Calculated properties

LaScO3 [P3m1] / HSE06 / computed smallest direct gap 5.337 eV [observed: LaScO3 (Pnma): band gap = 6.0 eV (onset of optical conductivity)]
double perovskite Sr2AlTaO6 / PBEsol / computed smallest direct gap 3.531 eV
Pb2ZrTiO4S2 [I4mm] / PBE / computed smallest direct gap 1.790 eV
cuprite (Cu2O), +2.4% biaxial strain parallel to (001) / HSEsol / computed smallest direct gap 1.879 eV [observed: unstrained Cu2O (cuprite, Pn-3m): band gap = 2.2 eV]
PbTiO3 [Pm-3m], fixed PbHfO3 cell / LDA / computed smallest direct gap 1.687 eV
Mg3ZnO4 [R-3m] / r2SCANh / computed smallest direct gap 4.788 eV
Ga2AlBN4 [Pm] / HSE06@PBE / computed smallest direct gap 4.030 eV
MgGe2SnS5 [P3m1] / HSE06 / computed smallest direct gap 0.696 eV
Sn2S3Se [P3m1] / GW (G₀W₀@PBE) / computed smallest direct gap 1.649 eV
Sc3BiO6 [R3], +0.5% uniaxial strain parallel to [0001] / HSE06 / computed smallest direct gap 4.209 eV
GeSiO4 [P63], -1% biaxial strain parallel to (0001) / HSE06@PBE / computed smallest direct gap 6.239 eV
CuInO2 [P63/mmc] / HSE06 / computed smallest direct gap 2.888 eV
HfSiC2 [P3m1], on the lattice of TiSiC2 / optB88-vdW / computed smallest direct gap 0.774 eV
NaLaSn2O6 [Fm-3m], at a pressure of 5 GPa / HSE06@PBE / computed smallest direct gap 3.858 eV
Cd4S2SeTe [Cm] / HSE06@PBE / computed smallest direct gap 1.215 eV
In2GaN3 [P-3m1] / r²SCAN / computed smallest direct gap 1.339 eV